DFT results

| Crystal | Symmetry | Case | Functional | Remark | Result | measured |
|---|---|---|---|---|---|---|
| Zn$_2$Ga$_2$O$_5$ (zinc gallium oxide) | Imm2, orthorhombic | (010) face | DFT (r2SCAN) | - | surface energy σ 0.88 J/m² | - |
| NF$_3$ | P6$_3$mc, hexagonal | - | r2SCAN+rVV10 | - | decomposition energy ΔE$_d$ (compound minus competing phases) -488 meV per atom | - |
| ScRu3B2 | P6/mmm | - | DFT (r2SCAN) | - | magnetic moment 0.00 Bohr magnetons per atom | - |
| KVCl$_6$ (potassium vanadium chloride) | R$\bar{3}$, rhombohedral | - | DD-RSH-CAM | - | theoretical E$_g$^dir − E$_g$ (DD-RSH-CAM) 0.05 eV | - |
| PbSn3Se4 | Pm | - | hybrid DFT (HSE06) | - | theoretical energy band gap 1.02 eV | - |
| CaBi2O6 | P42/mnm | - | DFT (r2SCAN) | - | bulk elastic modulus 126 GPa | - |
| AgPbF$_3$ (silver lead fluoride) | Pnma, orthorhombic | - | r2SCAN+rVV10 | - | magnetic moment 0.00 Bohr magnetons per atom | - |
| TiTaNiAl$_5$ intermetallic | Pmm2, orthorhombic | - | DFT (r2SCAN) | - | magnetic moment 0.00 Bohr magnetons per atom | - |
| Ni$_2$CrWO$_8$ (nickel chromium tungsten oxide) | Pmmn, orthorhombic | - | DFT (r2SCAN) | - | mass density 5.57 g/cm³; decomposition energy ΔE$_d$ (compound minus competing phases) 35 meV per atom; atomisation energy per atom 5.41 eV per atom | - |
| GeTeCl2 | P21/m | - | r2SCAN+rVV10 | - | optical transmission window width above the lowest-energy plasmon 0.00 eV; photon-energy span of the hyperbolic band 0.54 eV; C* 12; CIE 1976 lightness (L*) 64; a* (+ red, − green) -4; CIELAB yellow-blue coordinate b* 11 | - |
| Ra$_2$YBiO$_6$ (radium yttrium bismuth oxide) | Fm$\bar{3}$m, cubic | temperature: 900, bands: hse06, carriers: electrons, doping: 19 | perturbation theory (r2SCAN) | - | high-frequency dielectric constant ε$_∞$ used in the AMSET calculation 4.4 | - |
| Ni$_3$Pd$_5$ intermetallic | P4/mmm, tetragonal | - | DFT (r2SCAN) | - | largest atomic magnetic moment 1.08 Bohr magnetons; μ$_{0M}$ 0.48 T; absolute DOS spin polarization at E$_F$ 75 %; lowest energy among non-FM spin configurations, referenced to FM 15 meV per magnetic atom | - |
| CsTaF$_6$ (cesium tantalum fluoride) | R$\bar{3}$, rhombohedral | - | hybrid DFT (HSE06) | - | theoretical lowest direct bandgap 8.70 eV; theoretical band gap including spin-orbit coupling 8.45 eV | - |
| SnWMo2O8 | Cm | temperature: 300, carriers: electrons, doping: 19 | DFT (r2SCAN) | - | AMSET n-type PF_best/PF_worst at 300 K and the optimal doping for the best axis 9.7; zT_max (n-type, 300 K, assumed κ$_{lat}$) 0.27; electron deformation potential 0.9 eV; high-frequency dielectric constant ε$_∞$ used in the AMSET calculation 7.0; total (electronic + ionic) dielectric constant passed to AMSET 14.7; effective POP energy 59 meV | - |
| Sc$_2$ZrN$_3$ (scandium zirconium nitride) | P$\bar{3}$m1, trigonal | - | DFT (r2SCAN) | - | mean atomic volume 11.6 A^3/atom | - |
| Ag$_2$BeSiO$_4$ | C222$_1$, orthorhombic | - | DFT (r2SCAN) | - | magnetic moment 0.00 Bohr magnetons per atom | - |
| MnAlF5 | Cmcm | - | r2SCAN+U | - | shear modulus 41 GPa; elastic modulus (E) 109 GPa | - |
| Pb$_3$(AsO$_4$)$_2$ | P2$_1$/c, monoclinic | temperature: 900, bands: hse06, carriers: electrons, doping: 19 | strained cells' levels (r2SCAN, without spin-orbit coupling) | - | electron deformation potential 2.1 eV | - |
| BiNbO$_4$ (bismuth niobium oxide) | P2/c, monoclinic | - | r2SCAN+rVV10 | - | mean atomic volume 13.1 A^3/atom | BiNbO4 (P-1): volume 13.55 Å³/atom (diffraction) |
| IrMoO$_4$ (iridium molybdenum oxide) | Cmmm, orthorhombic | - | r2SCAN+U | - | magnetic moment 0.18 Bohr magnetons per atom | - |
| NiCr$_2$O$_7$ (nickel chromium oxide) | P2$_1$, monoclinic | - | r2SCAN+U | - | mean atomic volume 14.9 A^3/atom | - |
| GeW$_2$O$_6$ | P4$_2$/mnm, tetragonal | - | r2SCAN+U | - | mean atomic volume 10.8 A^3/atom | - |
| Co$_2$Pt intermetallic | Immm, orthorhombic | (051) face | DFT (r2SCAN) | - | workfunction 4.79 eV | - |
| SrIn$_2$As$_2$ (strontium indium arsenide) | P6$_3$/mmc, hexagonal | (20$\bar{2}$1) face | DFT (r2SCAN) | - | surface energy σ 0.72 J/m² | - |
| K$_3$Bi$_3$Ti$_4$V$_2$O$_{18}$ | P2, monoclinic | - | DFT (r2SCAN) | - | mean atomic volume 13.1 A^3/atom | - |
| Hf$_2$TiO$_6$ (hafnium titanium oxide) | C2/c, monoclinic | - | DFT (r2SCAN) | - | mean atomic volume 11.3 A^3/atom | - |
| MgTi2Ta2O10 | P42/mnm | - | r2SCAN with the gap of HSE06, with independent particles | - | max. principal RI (λ = 450 nm) 2.42 | - |
| Sm2O3 | Ia-3 | - | DFT (r2SCAN) | 4f moments left out | magnetic moment 0.00 Bohr magnetons per atom | - |
| In2SeS2 | R-3m | - | HSE06 with spin-orbit coupling where it matters, over all directions | - | conduction-band effective mass 0.26 m₀ | - |
| CsKSb | R-3m | - | r2SCAN+rVV10 | - | mass density 3.61 g/cm³; decomposition energy ΔE$_d$ (compound minus competing phases) 54 meV per atom; atomisation energy per atom 2.05 eV per atom | - |
| MnB | Cmcm | - | DFT (r2SCAN) | - | formation energy -0.46 eV per atom | MnB (orthorhombic, Pnma): formation enthalpy -75.3 kJ/mol (298.15 K) |
| Ba$_8$Hf$_3$Zr$_5$O$_{24}$ (barium hafnium zirconium oxide) | Pm$\bar{3}$m, cubic | - | DFT (r2SCAN) | - | high-frequency dielectric constant ε$_∞$ 4.43; wavenumber of the lowest optical phonon at the Γ point 35 cm⁻¹; highest zone-centre phonon wavenumber with the longitudinal-optical (LO) correction 806 cm⁻¹; mean wavenumber of the polar vibrational modes 136 cm⁻¹; smallest principal static dielectric constant 46.8 | - |